Simulation summary

formula & symmetry & case & theory & remark & maximum zone-center phonon frequency (no LO-TO splitting) [cm⁻¹] & lab value \\
\hline
CuScAs2 & P4/nmm, tetragonal & - & PBEsol & without LO-TO splitting & 237 & - \\
2H delafossite copper indium oxide & - & at 4 GPa & PBEsol & without LO-TO splitting & 737 & CuInO2 (3-layer polytype, R-3m) at ambient pressure: highest zone-centre phonon 678 cm⁻¹ (powder, Raman) \\
alpha′-InAg$_{3}$ & Pm$\bar{3}$m & (001)-plane biaxial strain: -1.5%, cell clamped out of plane & PBEsol & without LO-TO splitting & 171 & - \\
alpha-tin & Fd$\bar{3}$m & - & MACE-MPA-0 (machine-learned potential) & without LO-TO splitting & 158 & Sn (diamond cubic (alpha-Sn), Fd-3m): highest zone-centre phonon 198 cm⁻¹ (film, 300 K, Raman spectroscopy) \\